Computed values

AlIr$_6$Rh (space group Fm-3m, No. 225) was studied in r2SCAN meta-GGA, where its theoretical density equals 18.96 g/cc, its formation energy with respect to competing phases equals 52 meV per atom, its cohesion energy equals 6.71 eV/atom and its N(E$_F$) equals 0.68 per eV per atom.
The (130) surface of ThAl4C4 (space group I4/m) was studied in r2SCAN+rVV10, where its specific surface energy equals 1.73 J/m^2.
PbRh$_3$B$_2$(0001) surface (space group R-3m, No. 166) was studied in r2SCAN+rVV10, where its electron work function equals 4.46 eV.
a dimerized surface with Br–Si–NH–Si–F units was studied in VASP (PBE, half hole), where its Si 2p binding energy shift of the right atom equals 1.51 eV.
Within VASP (PBEsol, Makov-Payne), Se-doped Al$_{45}$Ga$_3$N$_{48}$ is found to have a depth of E(+/−) of -0.228 eV and a vertical (optical) ionisation energy of 0.454 eV.
SrY2O4 (space group Fd-3m) (gap: G0W0, wavelength: 589, thickness: 500) was studied in r2SCAN with independent particles and G0W0's gap, where its polarization-dependent absorption edge shift equals 0.00 eV, its linear absorption coefficient at a wavelength of 589 nm equals 0.00 per μm, its electronic contribution to the relative permittivity at the independent-particle level equals 3.23 and its Abbe value equals 47.3.
Li2PtPb (space group F-43m) was studied in r2SCAN+rVV10, where its V/N equals 16.6 A^3/atom.
Be$_2$Pt$_2$Ir$_3$Ni$_2$ (space group I4/mmm, No. 139) was studied in DFT (PBE), where its net magnetization equals 0.00 μB per atom.
Within HSE06 hybrid DFT, sodium orthotantalate (space group P2/c, No. 13) is found to have a calculated energy gap of 6.31 eV.
AlCuSiSe$_4$(001) surface (space group I222, No. 23) was studied in r2SCAN+rVV10, where its E$_{vac}$ − E$_{VBM}$ (semilocal DFT) equals 5.36 eV and its depth of the conduction band minimum below the vacuum level in semilocal DFT equals 3.78 eV.
NiK$_2$P (space group Cmcm, No. 63) was studied in r2SCAN meta-GGA, where its largest site-resolved magnetic moment equals 0.75 Bohr magnetons, its magnetisation μ$_{0M}$ equals 0.11 T, its magnitude of the spin polarization at the Fermi level equals 100 % and its FM stabilisation energy against the most favourable competing order equals 3.3 meV per magnetic atom.
Within our DFT code and PySCF (periodic CASCI), K2NaGaF6:Cr³⁺ at 1.1 GPa is found to have an E(²E_g) of 1.957 eV, a ⁴T_2 absorption of 1.881 eV and an emission transition energy of 1.504 eV.
silicon monotelluride (space group R3m, No. 160) was studied in optB88-vdW, where its calculated energy gap equals 0.13 eV. As measured, SiTe (amorphous) has an optical gap of 1.24 eV (mobility edge to mobility edge transition, pump-probe reflectivity).
VZrSi (space group I4/mmm, No. 139) was studied in r2SCAN meta-GGA, where its heat of formation equals -0.80 eV/atom.
Within r2SCAN meta-GGA, Pt$_2$Ca$_5$Sb (space group I4/mcm, No. 140) is found to have a V/N of 27.5 A^3/atom.
Within r2SCAN+rVV10, Po (space group Pm-3m) is found to have a theoretical density of 9.51 g/cc, a formation energy with respect to competing phases of 24 meV per atom, a cohesion energy of 2.44 eV/atom and a N(E$_F$) of 0.56 per eV per atom. Experimentally, it has a density of 9320 kg/m³ (α-Po, 298 K) and a cohesive energy of 145 kJ/mol, or 1.5 eV per atom (0 K).
CsIr2B2 (space group I4/mmm) was studied in r2SCAN meta-GGA, where its calculated energy gap equals 0.00 eV.
Mg$_4$PrLa (space group P4/nmm, No. 129) was studied in r2SCAN meta-GGA, where its theoretical density equals 3.76 g/cc, its formation energy with respect to competing phases equals 14 meV per atom and its N(E$_F$) equals 0.53 per eV per atom.
Within r2SCAN+rVV10, SnLi$_2$S$_3$(13-3) surface (space group C2/c, No. 15) is found to have an E$_{vac}$ − E$_{VBM}$ (semilocal DFT) of 6.03 eV and a depth of the conduction band minimum below the vacuum level in semilocal DFT of 4.25 eV.
Within r2SCAN+rVV10, Cu$_2$SrSiSe$_4$ (space group Ama2, No. 40) is found to have a calculated energy gap of 1.59 eV.
Within HSE06 hybrid DFT, CsAcTe2 (space group R-3m) is found to have a calculated E$_g$^dir of 2.88 eV.
wurtzite aluminium phosphide(10-10) surface (space group P6$_3$mc, No. 186) (against: water) was studied in band alignment (HSE06, as a correction to r2SCAN+rVV10), where its HSE06 driving force for photocatalytic H₂ evolution at pH 7 equals 0.52 eV, its VBM offset below the O₂/H₂O redox level at pH 7 (HSE06) equals 0.89 eV and its limiting overpotential available for splitting neutral water on the most stable crystal face at the HSE06 level equals 0.52 eV.
Within r2SCAN+rVV10, PaLiO$_3$(011) surface (space group Immm, No. 71) is found to have an E$_{vac}$ − E$_{VBM}$ of 6.09 eV.
Sn$_2$CaN$_2$(0001) surface (space group P-3m1, No. 164) was studied in r2SCAN+rVV10, where its E$_{vac}$ − E$_{VBM}$ equals 5.62 eV.
ThLa$_3$PO$_5$ (space group P3m1, No. 156) was studied in r2SCAN meta-GGA, where its theoretical density equals 7.01 g/cc, its formation energy with respect to competing phases equals 58 meV per atom and its cohesion energy equals 6.93 eV/atom.
CsAlF4 (space group P-62m) was studied in PET-MAD corrected by r2SCAN, by classical dynamics (remark: an upper limit), where its log₁₀ D*_F (800 K, perfect crystal, MD with DFT-corrected potential, value or upper limit) equals -8.49 cm²/s and its logarithm of the fluorine ion conductivity (or its upper limit) in the pristine crystal at 800 K equals -3.53 log₁₀ of S/cm.
SnPtPd$_4$P (space group P4/mmm, No. 123) was studied in r2SCAN meta-GGA, where its V/N equals 15.7 A^3/atom.
Within r2SCAN meta-GGA, ThCuZnGe2 (space group I-4m2) is found to have a calculated energy gap of 0.00 eV.
PbPdHf (space group P4mm, No. 99) was studied in r2SCAN+rVV10, where its V/N equals 21.8 A^3/atom.
The (110) surface of Be2TeSe (space group I-42d) was studied in r2SCAN+rVV10, where its E$_{vac}$ − E$_{VBM}$ (semilocal DFT) equals 5.69 eV and its depth of the conduction band minimum below the vacuum level in semilocal DFT equals 3.24 eV.
bismuth telluride iodide (space group P3m1, No. 156) was studied in r2SCAN+D4, where its heat of formation equals -0.42 eV/atom. In the lab, it shows a formation enthalpy of -82.58 kJ/mol (298 K, EMF data of Aliev and Babanly 2008).
Within r2SCAN+rVV10, Ni$_3$Th$_3$Sb$_4$(110) surface (space group I-43d, No. 220) (non-spin-polarized) is found to have a specific surface energy of 1.62 J/m^2.